crystal & space group & case & theory & mean atomic volume [A^3/atom] & experiment \\
\hline
AlTi & Pnma & - & DFT (PBE) & 16 & - \\
CGe2Si & P-4m2 & +3% biaxial strain in the (001) plane & DFT (PBEsol) & 17 & - \\
hcp Cd & - & at 1 GPa & PBEsol+D3(BJ) & 19 & Cd (P63/mmc) at ambient pressure: volume = 21.59 Å³/atom (diffraction) \\
Mo2NbW & Cmmm & - & DFT (PBEsol) & 16 & - \\
C2HfNb & P-3m1 & - & MACE-MPA-0 (machine-learned potential) & 13 & - \\
Al2AsSb & P-4m2 & at 2 GPa & DFT (PBEsol) & 25 & - \\
HfTaC2 & P4/mmm & 1 + 1 superlattice & DFT (PBEsol) & 12 & - \\
BN & F-43m & at 8 GPa & r2SCAN meta-GGA & 6 & BN (F-43m) at ambient pressure: volume = 5.91 Å³/atom (diffraction) \\
V3Co & Pm-3n & - & DFT (PBEsol) & 12 & - \\
wurtzite BeO & - & - & SCAN & 7 & volume = 6.90 Å³/atom (diffraction) \\
6H-CSi & P6_3mc & -1.5% uniaxial strain along [0001] & GFN1-xTB (tight binding) & 11 & unstrained CSi (6-layer polytype, P63mc): volume = 10.36 Å³/atom (diffraction) \\
β-Sn & - & at 6 GPa & DFT (PBEsol) & 25 & Sn (I41/amd) at ambient pressure: volume = 27.05 Å³/atom (diffraction) \\